Simulation summary

Co₄MgCa (space group F4̄3m) was studied in DFT-PBEsol, where its DOS near EF (about ±0.2 eV) equals 1.222 states/eV per atom, its spin polarization near EF equals -73.71 %, its maximum local spin moment equals 1.481 Bohr magnetons, its spin-orbit-induced magnetic anisotropy energy (positive for an easy axis) equals 0.000 meV atom⁻¹, its MCA energy density (+ easy axis, − easy plane) equals 0.000 MJ/m³ and its orbital moment m_orb of the most strongly magnetic element equals 0.095 Bohr magnetons.

Cu₂LuMg (space group Cmcm) was studied in MACE-MPA-0 (machine-learned potential), where its lowest ω_opt(Γ) (< 0 if imaginary) equals 49.66 1/cm.

Within rigid-ion Morse (force field), ZrGeO4 (space group P21/c) is found to have an average volume per atom of 11.0 A^3/atom. Measurements on ZrGeO4 (I41/a) find a volume of 10.41 Å³/atom (diffraction).

Within HSEsol, Gd3S2F4 (space group I4/mmm) (+3% uniaxial strain along [001], other dimensions held) is found to have a DOS near EF (about ±0.2 eV) of 0.146 states/eV per atom, a spin polarization near EF of 50.37 %, a maximum local spin moment of 7.029 Bohr magnetons, an E_strain of 6.282 meV atom⁻¹ and an applied uniaxial stress (σ > 0 for tension) of 3.929 GPa.

HfZrCo4 (space group P-3m1) was studied in DFT-r2SCAN, where its total magnetic moment per atom equals 0.76 μ_B/atom.

ZnCd₅MgTe₇ (space group R3m) (ε_[112̄0] = -1%, uniaxial) was studied in DFT-PBEsol, where its orientationally averaged effective hole mass (harmonic average) equals 0.193 m₀, its E_strain equals 0.483 meV atom⁻¹ and its applied uniaxial stress (σ > 0 for tension) equals -0.414 GPa.

Within optB88-vdW, double perovskite WCa₃O₆ is found to have a calculated smallest valence-to-conduction band gap at the same k-point of 3.446 eV.

Within r2SCAN+rVV10, C7H8N4Se (space group P21) (remark: doubtful: it includes the strain energy of another functional's geometry) is found to have a formation energy from the elements of -0.04 eV atom⁻¹.

Within DFT-HSE06, CsNa2AsO4 (space group I-42m) is found to have an average volume per atom of 17.0 A^3/atom.

Within r2SCAN+rVV10, TiMnTe4 (space group P-3m1) (+3% biaxial strain in the (0001) plane) is found to have a total magnetic moment per atom of 0.52 μ_B/atom.

Sc₂BaTe₄O₁₂ (space group P1̄) was studied in DFT-PBEsol, where its formation energy from the elements equals -2.02 eV atom⁻¹.

InAu₂Fe (space group Pmmm) (ε_[100] = -1.5%, uniaxial) was studied in DFT-r2SCAN, where its total magnetic moment per atom equals 0.00 μ_B/atom.

ordered Ga₀.₅Al₀.₅N (space group P3̄m1) was studied in DFT-r2SCAN, where its calculated smallest valence-to-conduction band gap at the same k-point equals 2.831 eV.

Within PET-OMat-S (machine-learned potential), ZrTaRu2 (space group P4/mmm) is found to have an average volume per atom of 16.8 A^3/atom.

CdCu₂GeTe₄ (space group I4̄) (-3% biaxial strain parallel to (001)) was studied in DFT-r2SCAN, where its strain along the (001) plane normal equals 3.521 %.

Ca₂SrTe₃ (space group P3̄m1) was studied in DFT-PBEsol, where its formation energy from the elements equals -1.68 eV atom⁻¹.